| formula | space group | case | theory | remark | result | experimental value |
|---|---|---|---|---|---|---|
| rock-salt NaBr | Fm-3m | (110) surface, 12.6 Å film | DFT (r2SCAN) | - | computed band gap 4.48 eV | bulk NaBr (Fm-3m): band gap = 7.1 eV |
| CoNiAl2 | #44 | neutral Co-site vacancy (site 3 of 3), 24 atoms per supercell | DFT-PBE | - | density of states within about 0.4 eV of the Fermi level 0.506 states/eV per atom; spin polarisation near the Fermi level 0.35 %; largest spin moment on one atom 0.493 μB | - |
| face-centered cubic platinum | - | - | DFT-PBEsol | - | lattice constant a 3.916 Å; density 21.57 g/cm³; mean distance to the nearest neighbour 2.769 Å; shortest distance between two atoms 2.769 Å | a = 3.92 Å (cubic), density = 21.45 g/cm³ (pure) |
| ThGe2 | I41/amd | (110) surface, 7.1 Å film | r2SCAN+SOC | - | work function 3.83 eV | - |
| GaNbS2Se2 | #6 | neutral Ga-site vacancy, 24-atom supercell, elemental reference states | PBE+D3(BJ) | - | formation energy 2.31 eV | - |
| MoGeSi(100) slab | #62 | d_slab = 9.3 Å | DFT-PBEsol | - | work function 4.97 eV | - |
| Zr8S8Te3Se5 | - | two-dimensional (2D) nanosheet | DFT-PBE | doubtful: the gap is so narrow that the bands may be crossed or inverted | computed band gap 0.10 eV | - |
| lithium aluminide (LiAl) | #141 | at a (001) biaxial strain of -0.75% | DFT (r2SCAN) | doubtful: the k-mesh, or the interpolation on it, may be too coarse | density of states within about 0.4 eV of the Fermi level 0.133 states/eV per atom | - |
| HfVS4 | #12 | two-dimensional (2D) nanosheet, 2 ML | PBE+D3(BJ) | - | work function 5.84 eV | - |
| Ga2AlP3 | - | film, in (010) orientation,, around 12 Å thick, {110} surface in the parent cubic setting, substitutional Sb on the outermost P sites | HSE06@PBE | - | computed smallest direct gap 1.139 eV | - |
| Ti2GeSi3 | #5 | - | DFT-PBEsol | - | lattice constant a 4.815 Å; lattice constant b 8.270 Å; lattice constant c 4.911 Å | - |
| BaFe2S4(100) slab | #87 | d_slab = 7.3 Å | r2SCAN+rVV10 | doubtful | density of states within about 0.2 eV of the Fermi level 0.947 states/eV per atom | - |
| In2SbBi(11-20) slab | #160 | d_slab = 4.8 Å | hybrid DFT (HSE06) | - | computed smallest direct gap 1.729 eV | - |
| orthorhombic lanthanum orthotantalate | - | - | DFT-PBEsol | - | lattice constant a 3.941 Å; lattice constant b 14.66 Å; lattice constant c 5.602 Å; density 7.875 g/cm³; mean distance to the nearest neighbour 2.018 Å; mean distance from La to its 9 nearest neighbours 2.605 Å | a = 3.931, b = 14.793, c = 5.618 Å (diffraction, on the paper's own axes) |
| Ge4SnSiN8 | #160 | neutral interstitial H atom, 28-atom supercell, elemental reference states | DFT (r2SCAN) | doubtful: it includes the strain energy of another functional's geometry | formation energy 1.59 eV | - |
| RhTe2 | C2/m | - | r2SCAN+rVV10 | - | density of states within about 0.4 eV of the Fermi level 0.481 states/eV per atom | - |